CaBe2P2 (P-3m1): theory against experiment

Lattice constant a: calculated: GGA-PBEsol 3.715 Å; HSE06 hybrid DFT 3.732 Å; r2SCAN meta-GGA 3.745 Å | measured: 3.76 Å (Guinier X-ray powder diffraction)
Lattice constant c: calculated: r2SCAN meta-GGA 6.613 Å; GGA-PBEsol 6.547 Å; HSE06 hybrid DFT 6.607 Å | measured: 6.641 Å (Guinier X-ray powder diffraction)